Calculated properties

Crystal  Symmetry  experiment  Functional  Remark  Result
La8CoRhIr2  P2/m  -  r2SCAN  -  product of resistivity and electron mean free path along the least favourable axis 32.0 ×10⁻¹⁶ Ω m²
Na2Al2SiS6  Cc  -  r2SCAN + SOC  -  Eg (r2SCAN+SOC) 3.68 eV
Ag3In  C2/m  Ag3In (Pm-3m): volume = 17.79 Å³/atom (diffraction)  r2SCAN  -  volume per atom 18.4 Å³/atom
tetragonal Fe5V  P4/mmm, no. 123  -  r2SCAN  -  Re(ε) at 633 nm -0.10; imaginary part of the dielectric function at 633 nm 23
rhombohedral Ir3MnNp2  R-3m, no. 166  -  r2SCAN  -  Re(ε) at 633 nm -3.8; imaginary part of the dielectric function at 633 nm 30
monoclinic KRbGeSe2S  C2/m, no. 12  -  HSE06  -  theoretical smallest valence-to-conduction band separation at the same k-point 2.45 eV; theoretical band gap including spin-orbit coupling 2.39 eV
orthorhombic silver indium telluride (AgInTe2)  Pna21, no. 33  -  r2SCAN+rVV10  -  dNN(Ag–Te) 2.77 Å; dNN(In–Te) 2.79 Å
monoclinic MoHf5N6  C2/m, no. 12  -  r2SCAN  -  ħω_p (intraband, unscreened) 5.30 eV; lowest bare plasma energy over all polarisations 4.16 eV; lowest-energy plasmon 3.70 eV; extent of the optically clear region above the plasmon energy 0.00 eV; quasi-static Q_LSPR (−ε1/ε2) at 633 nm 0.62; fraction of incident sunlight absorbed by an opaque specimen 34 %
orthorhombic ZnCd2Se2S  Cmc21, no. 36  -  r2SCAN+rVV10  -  hole effective mass along a 0.57 m₀; effective mass of holes in the b direction 1.0 m₀; hole effective mass along the c axis 1.5 m₀
monoclinic Rh3NiGe4  Pm, no. 6  -  r2SCAN  metallic, and in good metals electrons carry most of the heat  B/G 2.19; longitudinal speed of sound 5.41 km s⁻¹; sound velocity vT (shear mode) 2.88 km s⁻¹; average sound speed v_avg 3.22 km s⁻¹; θ_Debye 391 K; minimum lattice thermal conductivity 1.0 W/(m K)
beta-disodium disulfide  -  -  r2SCAN + SOC  -  valence-band spin splitting Δv 0.00 meV; valence-band spin-splitting coefficient α 0.00 eV Å; energy separation of the spin-split conduction bands 0.00 meV; k-linear conduction-band spin-splitting coefficient 0.00 eV Å
orthorhombic Al4PtPdSr2  Amm2, no. 38  -  r2SCAN  -  mean net atomic charge of Sr from Bader analysis 1.35 e; mean net atomic charge of Pd from Bader analysis -3.08 e; mean net atomic charge of Pt from Bader analysis -3.85 e; mean net atomic charge of Al from Bader analysis 1.06 e
CuMn2Te4  Fd-3m  -  r2SCAN+rVV10  -  relative change in magnetic moment per unit volumetric strain, (dM/M)/(dV/V) 0.73; bulk modulus 58.0 GPa
trigonal SnGa2Au2Sr  P-3m1, no. 164  -  r2SCAN  -  elastic constant C11 105 GPa; elastic constant C12 67.2 GPa; elastic constant C13 43.8 GPa; elastic constant C33 60.3 GPa; elastic constant C44 14.5 GPa; elastic constant C14 3.6 GPa
DyV6Sn6  P6/mmm  -  r2SCAN  -  EFG tensor eigenvalue Vzz for V -5.91 ×10²¹ V/m²; EFG asymmetry parameter η at the V site 0.96; magnitude of CQ(V) 7.43 MHz; highest-frequency V NQR line 1.44 MHz
tetragonal PtTiSr  P4/nmm, no. 129  -  r2SCAN  -  rigidity modulus 25.1 GPa; Young's modulus 65.0 GPa; Poisson's ratio ν 0.30; mass density 7.34 g/cm³; bulk modulus 45.9 GPa; A^U 1.0
rhombohedral CuLuO2  R-3m, no. 166  -  r2SCAN shifted to the HSE06 gap  -  n⊥c (λ = 589 nm) 2.24; RI at 589 nm (along c) 2.05
triclinic InPtF6  P-1, no. 2  -  r2SCAN  -  VB1–VB2 splitting in the spin channel of the VBM 0.84 eV
Rb2NpI4Br2  C2/m  -  r2SCAN+U  -  theoretical band gap 1.55 eV
Sr2Pt4AgIn3  P-4m2  -  r2SCAN  -  absorptive part of the interband relative permittivity at 0.5 eV 79; absorptive part of the interband relative permittivity at 0.75 eV 53; absorptive part of the interband relative permittivity at 1 eV 39; absorptive part of the interband relative permittivity at 1.25 eV 32; absorptive part of the interband relative permittivity at 1.5 eV 19; absorptive part of the interband relative permittivity at 2 eV 13
orthorhombic CeCsF5  Immm, no. 71  -  HSE06  -  theoretical band gap 5.23 eV
hexagonal AgCuPdMg3Y3  P-6, no. 174  -  r2SCAN  -  Y-4d N(EF) per eV per Y atom 1.35; Pd-4d N(EF) per eV per Pd atom 0.12; Cu-3d N(EF) per eV per Cu atom 0.090; Ag-4d N(EF) per eV per Ag atom 0.051
tetragonal TiScGe  P4/nmm, no. 129  -  r2SCAN  -  volume per atom 18.6 Å³/atom
CrSbS3  Pnma  -  r2SCAN+rVV10 shifted to the HSE06 gap  -  RI (long-wavelength limit) 3.18; ion-clamped dielectric constant 10.1; real part of the complex refractive index at 589 nm 3.79; long-wavelength refractive-index anisotropy 0.144; birefringence at a wavelength of 589 nm 0.266; optical absorption edge at 1 μm⁻¹ (direct transitions only) 2.20 eV
trigonal SnMnGeCl6  P-31c, no. 163  -  r2SCAN + SOC  -  MCA constant -0.035 MJ/m³; E_MCA -0.051 meV per magnetic atom
tetragonal Pt12VY3  P4/mmm, no. 123  -  r2SCAN  -  magnitude of the V spin magnetic moment with spin-orbit coupling 1.20 μB; total spin magnetic moment with spin-orbit coupling 0.51 μB per formula unit
hexagonal SnGaCa  P63/mmc, no. 194  -  r2SCAN  -  N(EF) 0.099 per eV per atom
tetragonal Al3InY4  P4/mmm, no. 123  -  r2SCAN  -  mean net atomic charge of Y from Bader analysis 1.35 e; mean net atomic charge of In from Bader analysis -1.31 e; mean net atomic charge of Al from Bader analysis -1.37 e
rock-salt barium monoxide  Fm-3m, no. 225  bulk modulus = 73.97 GPa (rock salt, 296 K, adiabatic, Hill average of single-crystal constants, ultrasonic pulse)  r2SCAN  -  B0 76 GPa
Cu2FeCrO4  P-3m1  -  r2SCAN+U  -  hull distance 8 meV/atom; mass density 5.54 g/cm³
URh6Si4  P-6m2  -  r2SCAN  -  product of resistivity and electron mean free path along the least favourable axis 25.4 ×10⁻¹⁶ Ω m²; spin polarisation of the current -25 %
LaIrF7  P21/c  -  r2SCAN  -  B0 38 GPa